DFT results

Crystal & Symmetry & System & Method & Remark & Result & expt. \\
\hline
KHSe$_3$ (001) & P$\bar{1}$, no. 2 & t$_{film}$ = 18.9 Å & HSEsol & - & calculated smallest direct gap 1.822 eV & - \\
GeBi$_4$Se$_7$ & P$\bar{3}$m1, no. 164 & - & r2SCAN+rVV10 & - & lattice constant a 4.117 Å; lattice constant c 22.82 Å & - \\
Ag$_2$Ga$_3$Al$_6$ & R$\bar{3}$m, no. 166 & neutral Ga vacancy defect (VGa) (site 2 of 2), 44 atoms/cell & r2SCAN & - & mean outward shift of the defect site's first shell of neighbours -0.057 Å; largest shift of a host atom 0.171 Å & - \\
post-perovskite CaRuO$_3$ & - & - & r2SCAN & - & volume 11.1 Å³/atom & CaRuO3 (Pnma): volume = 11.29 Å³/atom (diffraction) \\
LiN$_3$ (11$\bar{2}$0) & R$\bar{3}$m, no. 166 & t$_{film}$ = 4.9 Å & WC & - & electron affinity 2.33 eV & - \\
KTiS$_2$ & R3m, no. 160 & neutral S vacancy defect (VS) (site 2 of 2), 28 atoms/cell & vdW-DF3-opt1 & - & density of states within about 0.4 eV of the Fermi level 0.648 states/eV per atom & - \\
hexagonal NiBaO3 & P63mc & - & PBEsol+DMFT & - & largest lasting moment of a d shell in the paramagnet 0.025 μB; largest instantaneous moment of a d shell 1.183 μB & - \\
CaMg$_2$PAs & P3m1, no. 156 & neutral As interstitial ($\mathrm{As_{i}}$), 30 atoms per supercell, pure elements as reference & HSE06 & doubtful: it includes the strain energy of another functional's geometry & formation energy 3.04 eV & - \\
In$_2$S$_2$Se (001) & C2/c, no. 15 & t$_{film}$ = 6.0 Å & TM & - & calculated band gap 1.23 eV & - \\
Sc$_7$WSi$_{16}$ & Cc, no. 9 & well-separated dopants & r2SCAN+SOC & doubtful: it includes the strain energy of another functional's geometry & interaction energy of the pair (negative for attraction) 0.037 eV & - \\
Ga$_2$TaSbO$_8$ & Cmmm, no. 65 & substitutional Sn on the Ga site (SnGa), 1 in every 8 substituted & r2SCAN+D3(BJ)-ATM & doubtful: the moment doesn't fit the electron count, so bands are partly filled on this k-mesh & net spin moment of the cell 0.556 μB; largest spin moment on one atom 0.057 μB & - \\
RuNi$_4$Si$_{10}$ & R$\bar{3}$m, no. 166 & - & PBEsol & - & bulk modulus 163 GPa & - \\
Sc2ZrNiCu2Al3 & Amm2 & - & r2SCAN & - & lattice constant a 3.554 Å; lattice constant b 11.99 Å; lattice constant c 6.864 Å; density 5.087 g/cm³; mean distance to the nearest neighbour 2.590 Å; mean distance from Al to its 12 nearest neighbours 2.845 Å & - \\
HfNb3C2N2 & Cm & (010) surface, 7.7 Å film & r2SCAN+SOC & - & calculated band gap 0.00 eV & - \\
In2AlAs3 & C2 & - & HSE06 & doubtful: it includes the strain energy of another functional's geometry & formation energy -0.45 eV/atom & - \\
Y$_2$PTe & R3m, no. 160 & substitutional S on the P site (SP), 14.3% S doping & LDA & - & density of states within about 0.4 eV of the Fermi level 0.437 states/eV per atom & - \\